{"compound": "FeF4 (iron tetrafluoride)", "space_group": "P-1", "method": "GGA-PBE", "largest local moment [Bohr magnetons]": 3.73, "saturation magnetisation μ_0M_s [T]": 0.00, "energy by which FM order is favored over the best competing order [meV per magnetic atom]": -64}
{"compound": "GdCdTl", "space_group": "P63mc", "method": "r²SCAN", "net magnetization [Bohr magnetons per atom]": 0.0}
{"compound": "CoPd3Pt2", "space_group": "P-62m", "method": "r²SCAN", "net magnetization [Bohr magnetons per atom]": 0.7}
{"compound": "Ca(BF4)2 (calcium tetrafluoroborate)", "space_group": "P21", "method": "r²SCAN", "net magnetization [Bohr magnetons per atom]": 0.0}
{"compound": "ordered Na0.5Li0.5CuS", "space_group": "P-42m", "method": "HSE", "calculated minimum direct band gap [eV]": 1.92, "ρ [g/cm3]": 3.74, "energy above the lowest-energy combination of other phases [meV/atom]": 125}
{"compound": "V3Cr2Al2C3", "space_group": "R-3m", "method": "r²SCAN", "atomic volume [A^3/atom]": 11}
{"compound": "Lu2Ge2O7", "space_group": "C2/m", "method": "GGA-PBEsol", "ρ [g/cm3]": 6.78}
{"compound": "ScPtBi", "space_group": "F-43m", "method": "r²SCAN", "ρ [g/cm3]": 10.92, "energy above the lowest-energy combination of other phases [meV/atom]": -176, "cohesion energy [eV atom⁻¹]": 5.06, "Fermi-level density of states [per eV per atom]": 0.008}
{"compound": "Mn2TlP2", "space_group": "I4/mmm", "method": "r²SCAN", "ρ [g/cm3]": 6.03, "energy above the lowest-energy combination of other phases [meV/atom]": 89, "cohesion energy [eV atom⁻¹]": 3.42, "Fermi-level density of states [per eV per atom]": 0.33}
{"compound": "RbBaHfTaO6", "space_group": "F-43m", "method": "r²SCAN", "formation energy per atom [eV atom⁻¹]": -3.3}
{"compound": "ScMn3B2", "space_group": "P6/mmm", "method": "r²SCAN", "formation energy per atom [eV atom⁻¹]": -0.4}
{"compound": "NaLi2GaP2", "space_group": "P-4m2", "method": "an optimally tuned hybrid (PBE-based)", "tuned fraction of short-range exact exchange [%]": 24.8, "Wannier spread Ω of the orbital used for tuning [Å²]": 2.76}
{"compound": "CuNiFe4O8", "space_group": "C2/m", "method": "r2SCAN+U", "largest local moment [Bohr magnetons]": 3.95, "saturation magnetisation μ_0M_s [T]": 0.24, "energy by which FM order is favored over the best competing order [meV per magnetic atom]": -196}
{"compound": "Na3ScO2(N3)2", "space_group": "R-3m", "method": "HSE", "calculated minimum direct band gap [eV]": 5.23}
{"compound": "Sb4Se3SI4", "space_group": "Pm", "method": "optB86b-vdW", "atomic volume [A^3/atom]": 31}
{"compound": "Li2FeF4", "space_group": "I4/mmm", "method": "r2SCAN+U", "ρ [g/cm3]": 3.34, "energy above the lowest-energy combination of other phases [meV/atom]": 69}
{"compound": "Ba5PbP2", "space_group": "C2/c", "method": "r2SCAN+rVV10", "G-modulus [GPa]": 13, "elastic modulus [GPa]": 33}
{"compound": "RbV3O6", "space_group": "C2/m", "method": "r2SCAN+U", "formation energy per atom [eV atom⁻¹]": -2.4}
{"compound": "LaAgSnSe3", "space_group": "P3m1", "method": "r2SCAN+rVV10", "formation energy per atom [eV atom⁻¹]": -1.1}
{"compound": "Mo3AsSe3", "space_group": "P63/m", "method": "GGA-PBE", "atomic volume [A^3/atom]": 20}
{"compound": "Be3N2", "space_group": "Ia-3", "method": "diffusion Monte Carlo on cohesion (with LDA's fixed nodes, against r2SCAN)", "DMC correction to the cohesive energy [eV atom⁻¹]": -0.23}
{"compound": "ordered Gd3Mg0.5Zn0.5Al", "space_group": "Cmm2", "method": "GGA-PBE", "atomic volume [A^3/atom]": 27}
{"compound": "Ca2NiUO6", "space_group": "R3", "method": "r2SCAN+U", "ρ [g/cm3]": 6.05, "energy above the lowest-energy combination of other phases [meV/atom]": 83}
{"compound": "CuP2 (copper diphosphide)", "space_group": "P21/c", "observed": "CuP2 (monoclinic, P21/c): electronic permittivity = 10.5 (film, 300 K, spectroscopic ellipsometry)", "method": "r²SCAN", "clamped-ion permittivity ε∞ computed with the r2SCAN functional": 14.52}